- ordered Sb₂S₁.₅Se₁.₅ in #26, isolated sheet, 2 layers thick: PBE0@PBE calculated band gap 1.95 eV; vs observed: Sb2S1.5Se1.5 (alloy, Pnma): band gap 1.33 eV (nanostructure, optical absorption)
- BiSbTe₃ in #160, isolated sheet, 3 layers thick: HSE06 calculated band gap 0.57 eV